Calculations on ZrBe16Ge7Si8P32 (space group #82) with r2SCANh yield a calculated SOC-corrected band gap of 1.81 eV, a density of 2.96 g/cm³ and an energy above the convex hull of competing phases of 37 meV atom⁻¹. Calculations on zircon-type ZrSiO4 with PBE0 yield a calculated energy band gap of 7.3 eV. When it is measured, the band gap is 7.1 eV (estimate from synchrotron-excited luminescence spectra). With r2SCAN meta-GGA, we obtain for Ni2HfGe (space group Fm-3m) a shear modulus of elasticity of 22 GPa and a tensile modulus of 64 GPa. Calculations on the (0001) Ba3Mn2O8 surface (space group #166) with the study of adsorption in HSE06+D4 (starting from r2SCAN's structures) yield a H2O adsorption energy (HSE06+D4) of -0.87 eV, a NH3 adsorption energy (HSE06+D4) of -0.65 eV and a H2O adsorption energy minus NH3 adsorption energy using HSE06 with Grimme's D4 dispersion correction of -0.22 eV.